Simulation summary

Within GGA-PBE, beta-V2Mn2O7 (space group C2/m, no. 12) (+1.2% uniaxial deformation along [010]) is found to have a volume of 12.7 Å³ per atom. Experiment gives unstrained V2Mn2O7 (C2/m) a volume of 12.85 Å³/atom (diffraction).
Ga3Sc2YN6 (space group C2/m, no. 12) was studied in PET-OMAD-S (machine-learned potential), where its lowest optical phonon at the zone centre (negative if imaginary) equals -170.5 cm⁻¹.
Hf2SnPbO6 (space group P4/mmm, no. 123) (under 6 GPa) was studied in HSE06@PBE, where its calculated smallest direct gap equals 3.036 eV.
Within GGA-PBEsol, ZrHf3O8 (space group P-42m, no. 111) ((001) plane strained biaxially by -1.2%) is found to have a lattice constant a of 4.975 Å, a lattice constant c of 5.171 Å, a density of 9.791 g/cm³, a mean distance to the nearest neighbour of 2.046 Å, a shortest distance from Zr to its first shell of neighbours of 2.068 Å and a longest distance from Zr to its first shell of neighbours of 2.068 Å.
AlTlPAs (space group P3m1, no. 156) was studied in r²SCAN (remark: doubtful: the gap is so narrow that the bands may be crossed or inverted), where its calculated smallest direct gap equals 0.101 eV.
V5LaSr4O15 (space group C2/m, no. 12) was studied in PBE+U, where its formation energy equals -2.99 eV per atom.
LiNO3 (space group R-3c, no. 167) was studied in GW (G₀W₀@PBE), where its calculated smallest direct gap equals 7.181 eV.
Ti3CaBa2O9 (space group Amm2, no. 38) was studied in rigid-ion Morse (force field) (remark: doubtful), where its volume equals 12.4 Å³ per atom.